Q: What does an estimate of Ce³⁺'s light (r²SCAN+U ΔSCF and a learned potential's force constants) give for Y₂Si₃O₃N₄ (P-42₁m)?
A: The estimated Stokes shift for trivalent cerium is 0.23 eV and the estimated FWHM of each of the two Ce³⁺ emission bands at 300 K is 208 meV.